DFT results

r2SCAN-L run on gold gallium oxide (AuGaO2) (space group #166), at 5 GPa finished: volume = 11.9 Å³/atom
PBEsol run on LaNbO4 (space group I41/a) finished: volume = 13.8 Å³/atom [experiment: LaNbO4 (C2/c): volume = 13.85 Å³/atom (diffraction)]
MACE-MPA-0 (machine-learned potential) run on magnesium iridium copper nitride (Mg2IrCuN2) (space group #47) finished: volume = 13.1 Å³/atom
PBEsol run on CdMg3S2Te2 (space group Pm) finished: volume = 28.0 Å³/atom
PBEsol run on intermetallic Ru3RhAl4 (space group #47) finished: volume = 13.2 Å³/atom
r2SCAN run on CsAcSeTe (space group #160) finished: volume = 42.7 Å³/atom
r2SCAN+SOC run on barium zinc aluminum silicide (BaZnAlSi2) (space group #119) finished: volume = 20.9 Å³/atom
PBEsol run on Mg2Cd4SeSTe4 (space group #5) finished: volume = 27.6 Å³/atom
PBEsol run on AgAlSO5 (space group #15) finished: volume = 11.1 Å³/atom
LDA run on bismuth indium selenide (BiIn3Se6) (space group #6) finished: volume = 24.9 Å³/atom
r2SCAN+D4 run on Rb4HClBr2 (space group #10) finished: volume = 36.6 Å³/atom
HSE06 run on BaSrBiVO6 (space group #146) finished: volume = 15.0 Å³/atom
PBEsol run on intermetallic Nb5Ni (space group #65) finished: volume = 16.3 Å³/atom [experiment: Nb5Ni (Fd-3m): volume = 16.44 Å³/atom (diffraction)]
PBEsol run on ordered Sn0.5Ge0.5 (space group #156) finished: volume = 28.8 Å³/atom
rSCAN run on intermetallic NbRhNi2 (space group #123) finished: volume = 12.9 Å³/atom
r2SCAN run on intermetallic CaHfBi2 (space group #12) finished: volume = 29.8 Å³/atom
PBEsol run on half-Heusler HfPtPb (space group #216) finished: volume = 21.8 Å³/atom
HISS run on AgCuHgSiS4 (space group #82) finished: volume = 20.7 Å³/atom
PET-OMAD-S (machine-learned potential) run on Ba2ZrSnN4 (space group I-4) finished: volume = 18.8 Å³/atom
PBEsol run on intermetallic Mg2CoSn (space group #194), -2% uniaxial strain along [11-20] finished: volume = 17.7 Å³/atom
TM run on iridium boride (IrB2) (space group #59) finished: volume = 9.4 Å³/atom
PBEsol run on LuSc3N4 (space group P4/mmm) finished: volume = 11.7 Å³/atom
r2SCAN run on MoP2 (space group Cmc21), -0.5% uniaxial strain along [100] finished: volume = 14.7 Å³/atom
rVV10 run on GeSe (space group #59) finished: volume = 24.2 Å³/atom [experiment: GeSe (Pnma): volume = 22.91 Å³/atom (diffraction)]
HSE06 run on ordered Ga0.4Al0.6As0.6Sb0.4 (space group #44), +3% biaxial strain in the (001) plane finished: volume = 26.1 Å³/atom
r2SCAN+rVV10 run on GeSc2STe3 (space group R3m) finished: volume = 26.1 Å³/atom
r2SCAN+rVV10+SOC run on KBaSrLa3Ca6 (space group #107) finished: volume = 45.6 Å³/atom
optB86b-vdW run on magnesium bismuth telluride (MgBi2Te4) (space group #166) finished: volume = 32.3 Å³/atom
PBEsol run on Ba2Sr2AsSbBr2 (space group #10) finished: volume = 36.7 Å³/atom
optB88-vdW run on ordered Cd0.5Zn0.5S0.75Se0.25 (space group #35) finished: volume = 23.4 Å³/atom
PBEsol run on RbInO2 (space group R3m) finished: volume = 15.3 Å³/atom
PBEsol run on BeCu2GeTeSe3 (space group #1) finished: volume = 21.1 Å³/atom